DFT results

crystal & space group & measured & functional & result \\
\hline
trigonal manganese dibromide (MnBr$_{2}$) & P$\bar{3}$m1 & MnBr2 (P-3m1): band gap 4.4 eV (film, 1 layer, 1.7 K, scanning tunnelling spectroscopy) & HSE06 & calculated smallest direct band-gap energy E$_{g}$,dir 4.29 eV \\
cubic HfCoRuIn & F$\bar{4}$3m & - & r2SCAN & reflectivity at 450 nm 40 %; reflectivity at 550 nm 51 %; reflectivity at 633 nm 49 %; reflectivity at 650 nm 47 % \\